Simulation summary

Calculations on the (11-20) facet of CsRb2TlAt4 (R-3m) with r2SCAN+rVV10 yield a surface energy σ of 0.21 J m⁻². With r2SCAN+rVV10, we obtain for Pb2InGaTe5 (Pbca) a theoretical energy gap of 1.12 eV. With DFT (r2SCAN), we obtain for InRhVO6 (P21) a formation energy of -1.73 eV per atom. Calculations on MnGa (I41/amd) with DFT (r2SCAN) yield a signed distance to the hull of all other phases (positive above) of 27 meV per atom and a N(E_F) of 0.30 per eV per atom. With DFT (r2SCAN), we obtain for the (11-20) facet of Be5BO5N (P3m1) an ionization potential (IP) of 5.77 eV. With DFT (r2SCAN), we obtain for Ca2Cu5Co4AuGe4O24 (P222) a bulk elastic modulus of 220 GPa. With r2SCAN+U+rVV10, we obtain for NiCo2SnO6 (R3) a mass per unit volume of 6.68 g/cm3 and a signed distance to the hull of all other phases (positive above) of 85 meV per atom. With DFT (r2SCAN), we obtain for WBO4 (I41/amd) a maximum atomic magnetic moment μ_max of 0.43 μB, a saturation magnetisation μ_0M_s of 0.00 T and an energy by which FM order is favored over the best competing order of -82 meV per magnetic atom. Calculations on AlZrMoS5 (R-3m) with r2SCAN+rVV10 yield a net magnetization of 0.01 μ_B/atom. Calculations on β-V2O5 (P21/m) with r2SCAN+U+rVV10, harmonic yield a lowest optical phonon frequency at Γ from r2SCAN+U (negative if imaginary) of 100 cm^-1, a highest Γ-point phonon frequency without LO-TO splitting (r2SCAN+U) of 1099 cm^-1, a minimum phonon frequency over cell-doubling q-points calculated with r2SCAN+U (negative values indicate imaginary modes) of 52 cm^-1, a lowest phonon frequency ω_min in r2SCAN+U (negative if imaginary, otherwise set to 0) of 0 cm^-1, an upper limit of the r²SCAN+U phonon spectrum of 1123 cm^-1 and a centroid of the r2SCAN+U phonon DOS of 426 cm^-1. Experiment gives it a highest zone-centre phonon of 1017 cm⁻¹ (powder, Raman spectroscopy). Calculations on ordered Ta0.5Nb0.5SiN3 (Cm) with DFT (r2SCAN) yield a formation energy of -1.07 eV per atom. With hybrid DFT (HSE06), we obtain for Na2Sn2Se3 (C2/c) a theoretical energy gap of 1.82 eV.